DFT results

Within PBE, W4Mo intermetallic [Fmmm] is found to have a volume of 16.1 Å³ per atom.
cadmium titanium oxide (CdTiO3) [R3c] was studied in PBE, where its volume equals 11.7 Å³ per atom. Experimentally, CdTiO3 (Pna21) has a volume of 11.03 Å³/atom (diffraction).
CuMnSe2 [R-3m] was studied in PBE, where its volume equals 18.1 Å³ per atom.
VMoS4 [P-1] was studied in rVV10, where its volume equals 18.0 Å³ per atom.
Within PBE, GeHf2O6 [C222] is found to have a volume of 22.6 Å³ per atom.
Zn6S4TeSe [R3] was studied in PBEsol, where its volume equals 21.0 Å³ per atom.
ScIn2Ga3Al6P12 [P1] was studied in GFN1-xTB (tight binding), where its volume equals 22.2 Å³ per atom.
indium aluminum gallium arsenide (In2AlGa2As5) [P1] was studied in PET-MAD-S 1.6 (machine-learned potential), where its volume equals 24.9 Å³ per atom.
Within PET-MAD-S 1.6 (machine-learned potential), magnesium phosphide (Mg3P2) [Pn-3m] is found to have a volume of 21.5 Å³ per atom. As measured, it has a volume of 20.75 Å³/atom (diffraction).
Within PET-MAD-S 1.6 (machine-learned potential), Si2GeN4 [P21/m] is found to have a volume of 11.0 Å³ per atom.
Within PBEsol, manganese sulfide (MnS2) [Pa-3] is found to have a volume of 13.4 Å³ per atom.
Within MEAM (force field), Fe [Fm-3m] is found to have a volume of 11.8 Å³ per atom. Experimentally, Fe (Fm-3m) has a volume of 11.58 Å³/atom (diffraction).